| Crystal | Symmetry | Method | Magnetic moment per atom [μ_B/atom] | experimental value |
|---|---|---|---|---|
| rhombohedral Cl3Cr | R-3 | LDA | 0.75 | saturation moment per atom = 0.75 μB (rhombohedral low-temperature phase, in a saturating field, 2 K, magnetization) |